Formula	Space group	System	experiment	Functional	Remark	Result
(11-20)-oriented wurtzite MgTe surface	-	6.9 Å thick	-	DFT-PBE	-	valence band maximum below the vacuum level 5.77 eV
(11-20)-oriented AuAg6 surface	R-3, no. 148	3.8 Å thick	-	DFT-PBE	-	vacuum work function 4.38 eV
(100)-oriented FeB-type HfSi surface	-	13.7 Å thick	-	rVV10	-	vacuum work function 3.21 eV
Zn2GaAl3O8	Cm	neutral O vacancy (site 4 of 8), 28-atom cell, from the pure elements	-	DFT (LDA)	-	defect formation enthalpy ΔHf 4.13 eV
2H-SnS2	P-3m1, no. 164	atomically thin sheet, thickness of 2 layers	SnS2 (P-3m1): electron affinity 4.2 eV	PBE+D3(BJ)	-	conduction band minimum below the vacuum level 5.26 eV
MnFePtNi	R3m, no. 160	-	-	MACE-MPA-0 (machine-learned potential)	not the ground state	bulk modulus K 133 GPa
Föppl-structure LiO	-	neutral O monovacancy, 32-atom supercell, Li-rich conditions	-	DFT-r2SCAN	-	defect formation enthalpy ΔHf -2.23 eV
TiWO4	I-4m2	-	-	DFT-r2SCAN	-	lattice parameter a 3.901 Å; c-axis lattice parameter 8.613 Å; crystal density 7.491 g cm⁻³; mean nearest-neighbour distance 1.952 Å; shortest interatomic distance 1.951 Å
(001)-oriented ScAlO3 surface	C2/m, no. 12	12.8 Å thick	-	DFT (LDA)	-	valence band maximum below the vacuum level 6.43 eV
(110)-oriented zinc-blende GaSb surface	-	6.5 Å thick	work function 4.55 eV (single crystal, (110) face, p-type)	DFT-PBEsol	-	vacuum work function 4.64 eV
Li3Mg5	Im-3m	-	-	MEAM (force field)	-	bulk modulus K 20 GPa
(11-20)-oriented Al2CS surface	P3m1, no. 156	6.9 Å thick	-	HSE06@PBE	-	conduction band minimum below the vacuum level 3.01 eV
bcc Fe	Im-3m	(111) surface, 7.4 Å film	-	DFT-PBE	-	magnetization M 2.53 μB/atom
rock-salt CdO	-	-	volume 12.94 Å³/atom (diffraction)	DFT-PBE	-	mean atomic volume 13.5 Å³ per atom
Ti3CN2	P21/m, no. 11	-	-	MACE-MPA-0 (machine-learned potential)	-	minimum optical phonon frequency ω_min at the Γ point (imaginary modes negative) 163.6 cm⁻¹
(001)-oriented PdSe2 surface	Pa-3, no. 205	9.4 Å thick	-	DFT-r2SCAN	doubtful: it includes the strain energy of another functional's geometry	γ_surf 0.29 J/m2
Si6CN7	Pm, no. 6	dopants on nearby sites	-	DFT (LDA)	doubtful: the moment doesn't fit the electron count, so bands are partly filled on this k-mesh	calculated largest eigenvalue gap in the neighborhood of the Fermi level 2.927 eV; calculated energy separation between the highest filled and lowest empty states 0.000 eV
ordered Sn0.25Ge0.375Si0.375	P3m1, no. 156	-	-	GFN1-xTB (tight binding)	-	Hill shear modulus 23.55 GPa; isotropic Young's modulus in the Voigt–Reuss–Hill (VRH) scheme 63.29 GPa; C11 97.86 GPa; C12 50.32 GPa; C13 48.58 GPa; C33 119.7 GPa
CuNi3Zn4	I4/mmm, no. 139	-	-	PET-OMat-S (machine-learned potential)	-	bulk modulus K 140 GPa
(110)-oriented tetragonal WSi2 surface	I4/mmm, no. 139	9.1 Å thick	-	DFT-PBE	-	density of states within about 0.2 eV of the Fermi energy 0.530 states/eV per atom
GaGeTe	-	atomically thin sheet	-	RPBE	-	conduction band minimum below the vacuum level 4.12 eV
HgInGaSe4	C2, no. 5	-	-	DFT-r2SCAN	-	lattice parameter a 8.218 Å; unit-cell parameter b 11.40 Å; c-axis lattice parameter 5.812 Å; crystal density 6.044 g cm⁻³; mean nearest-neighbour distance 2.489 Å; average distance from In to its 4 nearest neighbors 2.613 Å
In5N4As	Imm2, no. 44	-	-	AM05	-	calculated band gap Eg 0.00 eV
Hf2ZrCN2	P-3m1, no. 164	neutral Zr monovacancy, 24-atom supercell	-	DFT-r2SCAN	-	density of states within about 0.4 eV of the Fermi energy 0.167 states/eV per atom
LiAg	-	thin film exposing the (110) face, thickness ≈ 13 Å, Zr substituted for the outermost Li	-	DFT-PBE	doubtful	density of states within about 0.2 eV of the Fermi energy 0.623 states/eV per atom
beta-ZrNCl	-	atomically thin sheet, thickness of 3 layers	bulk ZrNCl (R-3m): smallest direct gap 3.4 eV (at an unstated temperature, by optical absorption)	HSEsol	-	calculated smallest direct gap 3.203 eV
ordered Sc0.375Ga0.25Al0.375N	Pm, no. 6	-	-	mBJ	doubtful	directionally averaged hole effective mass (harmonic mean) 4.096 mₑ
(001)-oriented Ir3Pt surface	Pmmn, no. 59	10.9 Å thick	-	DFT-PBEsol	-	mean nearest-neighbour distance 2.628 Å; extent of the slab's atomic coordinates along the surface normal 9.241 Å; shortest interatomic distance 2.616 Å
Na2AgCuI4	P-42m, no. 111	-	-	DFT-PBE	doubtful: the cell and its end members may not have kept one structure	energy relative to the composition-weighted average of Na3CuI4 and Ag3CuI4 in their P-43m forms 3.570 meV per atom
HfAl2Ru3	P-3m1	-	-	DFT-PBEsol	-	polycrystalline longitudinal elastic wave velocity vl 5.842 km s⁻¹; polycrystalline shear wave velocity 3.142 km s⁻¹; Debye characteristic temperature from elastic data 430.2 K
(110)-oriented Co2CrSi surface	Fm-3m, no. 225	4.0 Å thick	-	PET-OMat-S (machine-learned potential)	-	γ_surf 2.17 J/m2
(001)-oriented rock-salt TiN surface	Fm-3m, no. 225	6.4 Å thick	-	rev-vdW-DF2	-	density of states within about 0.2 eV of the Fermi energy 0.413 states/eV per atom